rhombohedral Al7P5Sb2 (R3m, no. 160) was studied in PBEsol, where its volume equals 22.8 Å³ per atom.
orthorhombic TiIrSi (Pnma, no. 62) was studied in PET-MAD-S 1.6 (machine-learned potential), where its bulk modulus equals 190 GPa.
L12 titanium trialuminide (Pm-3m, no. 221) was studied in MACE-MPA-0 (machine-learned potential), where its longitudinal speed of sound in a polycrystal equals 7.679 km/s, its transverse speed of sound in a polycrystal equals 4.392 km/s and its elastic Debye temperature equals 582.3 K. Measurements on TiAl3 (I4/mmm) find a Debye temperature of 681 K (single crystal, 295 K, from elastic constants, ultrasonic velocities).
Within PET-OMat-S (machine-learned potential), rhombohedral Mg3ZnSTe3 (R3m, no. 160) is found to have a volume of 30.2 Å³ per atom.
CsPo (Pbam) (+3% biaxial strain in the (001) plane, other dimensions held) was studied in HSE06, where its calculated band gap equals 1.27 eV.
Within PBEsol, tetragonal FeIr2Al3 (P4/mmm, no. 123) (remark: doubtful: the average over energy may be far from the value at the Fermi level itself, and can even change the other way) is found to have a density of states within about 0.2 eV of the Fermi level of 0.524 states/eV per atom.
Within HSE06, SnFBr (C2/m) is found to have a calculated smallest direct gap of 3.345 eV.
trigonal Au7Zn2 (P-31m, no. 162) was studied in LDA (remark: doubtful: it includes the strain energy of another functional's geometry), where its formation energy equals -0.06 eV per atom.
La2RhIn4Si2 (I4/mmm) was studied in rMS-RPBEl (remark: doubtful: it includes the strain energy of another functional's geometry), where its formation energy equals -0.50 eV per atom.
monoclinic potassium tetratitanate (C2/m, no. 12) (ε_[010] = +2.4%, uniaxial) was studied in r2SCAN, where its hole mass (harmonic mean over directions) equals 4.614 m_e, its energy relative to the unstrained cell equals 4.228 meV/atom and its uniaxial stress, positive in tension equals 4.231 GPa.
delafossite copper indium oxide (ε_[1-100] = -0.5%, uniaxial) was studied in LDA, where its calculated smallest direct gap equals 0.772 eV.
monoclinic C2H4N2Se2 (P2_1/c, no. 14) was studied in rVV10, where its hole mass (harmonic mean over directions) equals 1.224 m_e.
tetragonal CaRhCoP2 (I-4m2, no. 119) (at p = 16 GPa) was studied in HSE06, where its calculated band gap equals 0.00 eV.
Within rev-vdW-DF2, monoclinic tin(IV) hydride (C2/c, no. 15) is found to have a calculated smallest direct gap of 5.156 eV.
Within r2SCAN, cubic MgErCu2 (Fm-3m, no. 225) (remark: not the ground state; without LO-TO splitting) is found to have a highest zone-center phonon of 236 cm⁻¹.
trigonal VZrPt2S8 (P3m1, no. 156) was studied in PBEsol+DMFT, where its largest lasting moment of a d shell in the paramagnet equals 1.103 μB, its largest instantaneous moment of a d shell equals 1.985 μB and its mass enhancement of the quasiparticles equals 1.901.